DFT results

ordered GaTe0.25Se0.5S0.25, 2D form / WC (remark: doubtful) / CBM depth below vacuum 3.91 eV
trigonal NbZr2O6 (P-3m1, #164) / rSCAN / mean density of states in a window of roughly ±0.2 eV centred on E_F 0.732 states/eV per atom
cubic germanium(II) sulfide (GeS) (Fm-3m, #225), on the lattice of GeSe / HSE06 / computed energy band gap 0.48 eV [expt.: unstrained GeS (orthorhombic distorted rocksalt, Pnma): band gap 1.7 eV]
tetragonal ordered Sn0.5Ge0.5O (P4/nmm, #129), -1.5% biaxial strain in the (001) plane / HSE06@PBE / computed min. direct gap 2.680 eV
orthorhombic TiGe3O8 (Immm, #71) / MS2 / volume 9.8 Å³ per atom
rhombohedral CaHfAs2 (R-3m, #166), +1% biaxial strain in the (0001) plane / PBEsol / unit-cell parameter a 3.926 angstrom / lattice parameter c 20.00 angstrom / ρ 6.873 g/cm3 / mean nearest-neighbor separation 2.767 angstrom / minimum distance from Ca to its nearest neighbors 2.916 angstrom / distance from calcium to the furthest atom in its first coordination sphere 2.916 angstrom
HfNb2CN2 (P-3m1) / PET-OMat-S (machine-learned potential) / C44 152.3 GPa / ν (Hill average) 0.272 / isotropic aggregate V_P 6.402 km/s / polycrystalline transverse sound velocity 3.580 km/s / Debye temperature from elastic constants 526.0 K
trigonal Pb4C3Ge (P3m1, #156) / PBE / mean density of states in a window of roughly ±0.2 eV centred on E_F 0.287 states/eV per atom
tetragonal AgCuBr2 (P-4m2, #115) / PBE+D3(BJ) / volume 23.5 Å³ per atom
sinoite (disilicon dinitride oxide), +1% uniaxial strain along [010] / SevenNet-0 (machine-learned potential) / strain energy 0.829 meV atom⁻¹ / uniaxial normal stress (compression negative) 2.190 GPa
monoclinic ordered Sn1.5Si1.5N4 (Pm, #6), +2.4% biaxial strain in the (010) plane / PET-OMat-S (machine-learned potential) / strain energy 16.02 meV atom⁻¹ / average in-plane normal stress (+ tensile, − compressive) 7.701 GPa
orthorhombic ordered PbZr0.5Ti0.5O3 (Pmm2, #25) / PBEsol / E_f -2.48 eV per atom
monoclinic Ba2ZnO3 (C2/c, #15) / r²SCAN (remark: doubtful: it includes the strain energy of another functional's geometry) / E_f -2.41 eV per atom
TiOHCl (Pmm2), -1.6% biaxial strain in the (001) plane / LDA (remark: doubtful) / strain energy 4.818 meV atom⁻¹ / average in-plane normal stress (+ tensile, − compressive) -4.465 GPa
zinc-blende GaN (F-43m), at 4 GPa / PBEsol / volume 11.3 Å³ per atom [expt.: GaN (P63mc) at ambient pressure: volume 11.52 Å³/atom (diffraction)]
monoclinic ordered Si0.25Ge1.75Mo (Pm, #6), -0.5% biaxial strain in the (001) plane / PBEsol / mean density of states in a window of roughly ±0.4 eV centred on E_F 0.139 states/eV per atom / strain energy 1.050 meV atom⁻¹ / average in-plane normal stress (+ tensile, − compressive) -1.921 GPa
trigonal ordered WS1.5Se0.5 (P3m1, #156), -0.5% biaxial strain in the (0001) plane / PET-OMAD-S+D3(BJ) (machine-learned potential) / volume 16.9 Å³ per atom
orthorhombic Ti3NbSi2Ge2 (Pmmm, #47), at 4 GPa / PBEsol / mean density of states in a window of roughly ±0.2 eV centred on E_F 0.605 states/eV per atom
trigonal Sn4PtSe10 (P-3m1, #164) / LDA / mean density of states in a window of roughly ±0.4 eV centred on E_F 0.174 states/eV per atom
orthorhombic lithium aluminum tetrabromide (LiAlBr4) (Cmmm, #65) / r²SCAN (remark: doubtful: it includes the strain energy of another functional's geometry) / E_f -1.47 eV per atom
tetragonal SrPbZr2O6 (P4/mmm, #123) / SevenNet-0 (machine-learned potential) / E_f -2.82 eV per atom
AuCu2Sn3 (Cm) / r²SCAN / volume 20.1 Å³ per atom
trigonal Zr2CN (P3m1, #156) / PBE / mean density of states in a window of roughly ±0.4 eV centred on E_F 0.254 states/eV per atom
hexagonal NbSnS4 (P-6m2, #187) / LDA / E_f -0.78 eV per atom